crystal & space group & system & theory & remark & result & observed \\
\hline
cubic CaTiO3 & - & at a pressure of 3 GPa & PBEsol & doubtful & harmonic mean of the directional hole effective masses 1.120 mₑ & - \\
rhombohedral Al4AsSb3 & R3m & - & PBEsol & - & CBM effective mass 0.10 mₑ & - \\
monoclinic MgHg5S6 & Cm & - & PET-OMat-S (machine-learned potential) & - & Voigt–Reuss–Hill shear modulus 16.68 GPa; Young's modulus (Voigt–Reuss–Hill average) 45.09 GPa & - \\
cubic Ca3AsSb & Pm-3m & - & PBEsol & without LO-TO splitting & highest optical phonon frequency at Γ 316 cm-1 & - \\
hexagonal Ag2CuSn3 & P6_3/mmc & - & MACE-MPA-0 (machine-learned potential) & - & K_0 53 GPa & - \\
tetragonal BaGa2ZrO6 & P4/mmm & - & PBEsol & - & CBM effective mass 0.61 mₑ & - \\
tetragonal Ba6ZrSnO2 & P4/mmm & under uniaxial strain of +2% in the [001] direction & LDA & - & V/N 31.1 Å^3/atom & - \\
trigonal HfTa2Si3C6 & P3m1 & keeping the Ta2VSi3C6 lattice & PBE & - & average nearest-neighbour interatomic distance 1.932 Å; average distance from the Hf site to its 4 nearest neighbors 2.087 Å & - \\
orthorhombic Sr5CaSnGeO2 & Amm2 & - & MACE-MPA-0 (machine-learned potential) & - & V/N 25.9 Å^3/atom & - \\
MoS2 & - & ultrathin sheet & PBEsol & - & EA 4.18 eV & - \\
Pt2GeSi & P21/c & - & MACE-MPA-0 (machine-learned potential) & - & K_0 165 GPa & - \\
trigonal PbZrCO & P3m1 & keeping the PbGeCO lattice & rev-vdW-DF2 & - & calculated bandgap energy 0.00 eV & - \\
cubic SrSi2 & - & - & PET-OMat-S (machine-learned potential) & - & K_0 59 GPa & bulk modulus = 50.3 GPa (SrSi2 type) \\
fcc Co & - & - & LDA & doubtful & second-order elastic constant C33 487.8 GPa; second-order elastic constant C44 250.1 GPa; highest phonon frequency at q = 0 for the cell used in the calculation 307.8 cm-1; VRH Poisson's ratio 0.248; longitudinal wave velocity of the polycrystalline aggregate 7.559 km/s; transverse acoustic velocity v_T in polycrystalline form 4.374 km/s & C44 = 92 GPa (298 K), Poisson's ratio = 0.337 (β (fcc), 298 K); Co (P63/mmc): transverse speed of sound = 3.1 km/s (293 K); Co (hcp, P63/mmc): longitudinal speed of sound = 5730 m/s (293 K) \\
orthorhombic TaNbAsP & Imm2 & under uniaxial strain of +1.6% in the [010] direction & r2SCAN & - & unit-cell edge length a 3.346 Å; unit-cell parameter b 3.469 Å; lattice parameter c 11.52 Å; D_calc 9.430 g/cm3; average nearest-neighbour interatomic distance 2.559 Å; shortest bond length from Ta to its first coordination sphere 2.571 Å & - \\
Li2TaOsO6 & R3 & +2.4% biaxial strain in the (0001) plane & PBE & - & lattice strain perpendicular to the (0001) planes -1.929 % & - \\